Crystal, Symmetry, Method, Result, experiment
Nb2O5, P2/m, PBEsol, crystallographic density D_x 4.601 g/cm3; average nearest-neighbor distance ⟨d_NN⟩ 1.918 Å; a-axis lattice constant 3.831 Å; b 3.844 Å; cell length c 6.746 Å; β (conventional cell) 105.0 deg, "density 4.55 g/cm³ (H-Nb2O5), a = 21.08, b = 3.83, c = 19.33 Å (298 K, powder X-ray diffraction, on the paper's own axes)"
CoIr3Ge2Si2, P4mm, PBEsol, crystallographic density D_x 12.59 g/cm3; average nearest-neighbor distance ⟨d_NN⟩ 2.428 Å; a-axis lattice constant 4.604 Å; cell length c 5.208 Å; mean distance d_avg of the 10 nearest atoms from the Ir site 2.695 Å, -